First-principles data

CuAuSn (space group I4/mmm) by PBE → average volume per atom 18.8 Å³/atom
cubic cadmium metavanadate (space group Fm-3m, No. 225), under 10 GPa by PBE → average volume per atom 11.1 Å³/atom [experimental value: CdV2O6 (C2/m) at ambient pressure: volume = 12.01 Å³/atom (diffraction)]
Fe3CoNi8 (space group P2/m), +0.75% uniaxial strain along [001] by EAM (force field) → average volume per atom 11.1 Å³/atom
Ta3NbO10 (space group Pmm2), -1% biaxial strain in the (100) plane by PET-OMAD-S (machine-learned potential) → average volume per atom 12.2 Å³/atom
tetragonal Ti-Mo-Al compound Ti5MoAl10 (space group P4mm, No. 99) by PBEsol → average volume per atom 15.5 Å³/atom
rhombohedral Fe-Au-Ni compound FeAuNi2 (space group R-3m, No. 166) by PBEsol → average volume per atom 12.6 Å³/atom
rhombohedral GaAlB3N5 (space group R3m, No. 160), (11-20) in-plane biaxial strain of +0.75% by PBEsol → average volume per atom 7.9 Å³/atom
Pb3CdS4 (space group R-3m), +2% biaxial strain in the (0001) plane by LDA → average volume per atom 23.6 Å³/atom
tetragonal HfTiZr2O8 (hafnium titanium zirconium oxide) (space group I-42m, No. 121), (100) in-plane biaxial strain of +1% by PBEsol → average volume per atom 11.0 Å³/atom
hexagonal manganese telluride (space group P63/mmc, No. 194), under 4 GPa by PBEsol → average volume per atom 19.5 Å³/atom [experimental value: MnTe (P63/mmc) at ambient pressure: volume = 25.08 Å³/atom (diffraction)]
orthorhombic Mg2SnTiO6 (magnesium tin titanium oxide) (space group Pmm2, No. 25) by PBE → average volume per atom 13.8 Å³/atom
CuSiO3 (space group Pmn21) by PBE+D3(BJ) → average volume per atom 12.2 Å³/atom [experimental value: CuSiO3 (R-3): volume = 15.50 Å³/atom (diffraction)]
hexagonal WMoS2Te2 (space group P-6m2, No. 187) by PBE+D3(BJ) → average volume per atom 20.4 Å³/atom
Co4Zr2Si5 (space group Ibam) by PBE → average volume per atom 13.4 Å³/atom
fluorite-type MgF2 (space group Fm-3m) by PBEsol → average volume per atom 10.0 Å³/atom [experimental value: MgF2 (P42/mnm): volume = 10.87 Å³/atom (diffraction)]
tetragonal ZnGeO2 (space group P4/nmm, No. 129) by LDA → average volume per atom 12.7 Å³/atom
cubic bismuth antimonide (space group Fm-3m, No. 225) by TPSS → average volume per atom 32.2 Å³/atom
orthorhombic Sc5InN6 (scandium indium nitride) (space group Cmmm, No. 65), (001) in-plane biaxial strain of -3% by PBEsol → average volume per atom 10.9 Å³/atom
TaMo2Cu2Al6 (space group Cm), -0.8% biaxial strain in the (001) plane by PBE → average volume per atom 14.9 Å³/atom
L12 ScGa3 (space group Pm-3m, No. 221) by CHGNet 0.3.0 (machine-learned potential) → average volume per atom 17.6 Å³/atom [experimental value: volume = 17.17 Å³/atom (diffraction)]
orthorhombic Fe-Co-Pd-Au compound FeCoPdAu (space group Pmmm, No. 47) by SevenNet-l3i5 (machine-learned potential) → average volume per atom 14.2 Å³/atom
gray selenium by r2SCAN → average volume per atom 28.6 Å³/atom [experimental value: volume = 26.10 Å³/atom (diffraction)]
trigonal In4Al2P3Sb3 (space group P3m1, No. 156) by PBE → average volume per atom 29.4 Å³/atom
monoclinic SnSi3CGe3 (space group Cm, No. 8), (010) in-plane biaxial strain of -1.5% by PBEsol → average volume per atom 19.1 Å³/atom
trigonal GeSi3C3Sn (space group P3m1, No. 156), under 4 GPa by GFN1-xTB (tight binding) → average volume per atom 13.5 Å³/atom
TaMnB2 (space group Amm2), +0.75% biaxial strain in the (010) plane by PBEsol → average volume per atom 9.8 Å³/atom
RuTiS4 (space group Cmmm), at 2.5 GPa by PBE → average volume per atom 18.3 Å³/atom
InGa3As4 (space group P-43m), +1.2% biaxial strain in the (001) plane by GFN1-xTB (tight binding) → average volume per atom 24.5 Å³/atom
M'-yttrium tantalate by PBEsol → average volume per atom 12.1 Å³/atom [experimental value: volume = 12.25 Å³/atom (diffraction)]
rhombohedral SnSi9 (tin silicide) (space group R3m, No. 160) by GFN1-xTB (tight binding) → average volume per atom 22.8 Å³/atom
trigonal CuBiS2 (copper bismuth sulfide) (space group P3m1, No. 156), under 6 GPa by PET-OMAD-S (machine-learned potential) → average volume per atom 20.6 Å³/atom [experimental value: CuBiS2 (Pnma) at ambient pressure: volume = 21.81 Å³/atom (diffraction)]
C15 ScAl2 (space group Fd-3m, No. 227) by PW91 → average volume per atom 18.3 Å³/atom